PET-MAD-S 1.6 (machine-learned potential) gives AuGeSb in P2_13, cubic (remark: without LO-TO splitting) a highest Γ-point phonon frequency of 194 cm-1.
r2SCAN meta-GGA gives Cs3K2AuBi2 in R-3m (+3.6% shear strain between [0001] and [11-20]) an orientationally averaged effective hole mass (harmonic average) of 0.890 mₑ, an energy difference ΔE with respect to the unstrained lattice of 0.873 meV/atom and a stress in shear of 0.178 GPa.
GAM gives Ta2BiInO8 in I-4, tetragonal an orientationally averaged effective hole mass (harmonic average) of 2.296 mₑ.
rVV10 gives C4H10Cl2N10Zn in C2/c, monoclinic ((001) plane strained biaxially by +1.2%) a volume of 11.0 Å3/atom. Experiment gives unstrained C4H10Cl2N10Zn (C2/c) a volume of 11.06 Å³/atom (120 K, diffraction).
mBEEF gives Rb4OsO4 in C2/m a calculated E_gap of 0.64 eV.
r2SCAN+D4 predicts that AlAgS2 in Amm2, orthorhombic (keeping the AgAlSe2 lattice) (remark: doubtful: a control may not isolate what it is meant to, or may not be quite as described) has a median photon energy of the optical transitions of 5.956 eV.
PET-OMat-S (machine-learned potential) predicts that Ga5CoU in P4/mmm, tetragonal (uniaxial strain ε = +3% along [001]) (remark: without LO-TO splitting) has a highest Γ-point phonon frequency of 241 cm-1.
r2SCAN meta-GGA gives Mn2CaN3 in Cmcm, orthorhombic a N(E) within ~0.4 eV of EF of 0.542 states/eV per atom.
SevenNet-l3i5 (machine-learned potential) predicts that CoCd6 in R-3, rhombohedral (remark: without LO-TO splitting) has a highest Γ-point phonon frequency of 140 cm-1.
r2SCAN meta-GGA gives Ni4Ru3FeNb4Mg4 in P-43m, cubic a volume of 14.3 Å3/atom.
r2SCAN meta-GGA gives AgNiBa4O8 in Cmmm, orthorhombic a longest Ba–neighbour distance in the first coordination sphere of 2.885 Å.
HSE06 hybrid DFT gives VNiCo4S8 in R3m, rhombohedral ((0001) plane strained biaxially by +1%) (remark: doubtful) a net magnetization of 0.21 μ_B/atom.